Al3Sc2In2N7 in I4/mmm was studied in r2SCAN, where its a-axis lattice constant equals 3.135 Å, its c-axis length equals 30.32 Å, its D_calc equals 5.559 g/cm3, its average nearest-neighbor distance ⟨dNN⟩ equals 2.057 Å, its minimum first-shell distance around N equals 1.907 Å and its longest N bond length in the first coordination shell equals 2.420 Å.
Within HSE06, Pb2ScBiO6 in R-3 (+0.75% strain applied along the [0001] axis) is found to have an effective mass of electrons of 0.54 m0.
Ca2ZrO4 in I4/mmm was studied in DD-RSH-CAM, where its calculated smallest direct gap equals 6.355 eV.
Within SevenNet-0 (machine-learned potential), SrCa3MgIn3 in R-3m (R-3m order with 25% unlike pairs) is found to have a mean atomic volume of 30 A^3/atom.
Within PBEsol, InSb in Pmna is found to have a formation energy from the elements of 0.1 eV per atom. In experiments on InSb (F-43m), the formation enthalpy is -30.5 kJ/mol.
Within SevenNet-l3i5 (machine-learned potential), Hf3IrPdIn3 in P-6 (remark: without LO-TO splitting) is found to have a highest phonon wavenumber at q = 0 (without LO–TO splitting) of 150 cm-1.
B1 CdO ((001)-plane biaxial strain: -2%) was studied in r2SCAN, where its D_calc equals 8.341 g/cm3, its average nearest-neighbor distance ⟨dNN⟩ equals 2.306 Å, its minimum first-shell distance around O equals 2.306 Å, its longest O bond length in the first coordination shell equals 2.404 Å and its strain component in the direction normal to (001) equals 2.165 %. Measurements on unstrained CdO (cubic, Fm-3m) find a density of 8150 kg/m³ (298 K).
ScInAlN3 in P3m1 (+2.4% strain applied along the [0001] axis) was studied in r2SCAN, where its effective mass of electrons equals 0.29 m0.
Within B1WC, NaGaTe2 in P-4m2 (fixed AgGaTe2 cell) is found to have an absorption edge at α = 10 μm⁻¹ of 2.697 eV, a R(589 nm) of 22.52 %, a refractive index n (λ = 589 nm) of 2.785, an imaginary part of the refractive index at 589 nm of 0.226, a refractive index n (λ = 193 nm) of 2.528 and an imaginary part of the refractive index at 193 nm of 2.036.
Within r2SCAN, Al2B3As3Sb2 in Imm2 (+1% strain applied along the [010] axis) is found to have an a-axis lattice constant of 3.705 Å, a cell parameter along the b axis of 3.796 Å, a c-axis length of 27.47 Å, a D_calc of 4.767 g/cm3, an average nearest-neighbor distance ⟨dNN⟩ of 2.250 Å and a minimum first-shell distance around Al of 2.417 Å.
NbW2Mo8 in C2/m ((001)-plane biaxial strain: +1.2%) was studied in PBEsol, where its mean atomic volume equals 16 A^3/atom.
RbKGe2H6 in Pm was studied in r2SCAN, where its Voigt–Reuss–Hill shear modulus equals 7.47 GPa, its Young's modulus E in the Hill approximation equals 18.65 GPa, its Poisson's ratio (Hill) equals 0.247, its longitudinal wave velocity of the polycrystalline aggregate equals 2.950 km/s and its aggregate shear-wave velocity VS equals 1.708 km/s.
Ta2AlC MAX phase in P63/mmc (at p = 10 GPa) was studied in HSE12s+SOC, where its calculated band-gap energy equals 0.0 eV. Experimentally, Ta2AlC (211 MAX phase, P63/mmc) at ambient pressure has a band gap of 0 eV (a metal, no gap).
Within PBEsol, Mo6SnSi in P4/mmm (remark: without LO-TO splitting) is found to have a highest phonon wavenumber at q = 0 (without LO–TO splitting) of 304 cm-1.
Within MVS, La2NiLiSi4 in Amm2 is found to have a calculated band-gap energy of 0.0 eV.
Within HISS, LaCsSe2 in R-3m is found to have a calculated smallest direct gap of 3.572 eV.
In2Se in Pnnm was studied in HLE17, where its electronic DOS in a window of about ±0.4 eV centered on the Fermi energy equals 0.274 states/eV per atom.
FeB2 in P6/mmm (fixed AlB2 cell) was studied in r2SCAN, where its electronic DOS in a window of about ±0.2 eV centered on the Fermi energy equals 0.348 states/eV per atom, its mean Fermi velocity ⟨vF⟩ equals 4.458 10⁵ m/s, its degree of spin polarisation around EF equals -55.70 % and its highest spin magnetic moment among all atomic sites equals 3.124 μB.
orthorhombic MnCoSi in Pnma ((001)-plane biaxial strain: +2%) was studied in r2SCAN, where its electronic DOS in a window of about ±0.4 eV centered on the Fermi energy equals 0.305 states/eV per atom, its degree of spin polarisation around EF equals -11.44 % and its highest spin magnetic moment among all atomic sites equals 3.472 μB. When unstrained MnCoSi (TiNiSi type, Pnma) is measured, the ordered moment is 3 μB (for Mn, approximate).
In2Zr2Se3S3 in Pm was studied in r2SCAN+SOC, where its mean atomic volume equals 25 A^3/atom.
Y2Mo2O7 in Fd-3m (uniaxially strained by +1.6% along [001], zero transverse strain) was studied in PBEsol+DMFT, where its calculated band-gap energy equals 0.0 eV.
Within PET-OMat-S (machine-learned potential), MnRu3 in Pmmn ((001)-plane biaxial strain: -1.2%) is found to have a mean atomic volume of 13 A^3/atom.
HfRuBr6 in P-31m (fixed HfRuI6 cell) was studied in r2SCAN+rVV10, where its average nearest-neighbor distance ⟨dNN⟩ equals 2.574 Å and its Br-site bond length averaged over the 2 nearest neighbours equals 2.596 Å.
HfZr3Pt4Pd8 in I4/mmm was studied in r2SCAN+SOC (remark: doubtful: it includes the strain energy of another functional's geometry), where its formation energy from the elements equals -0.9 eV per atom.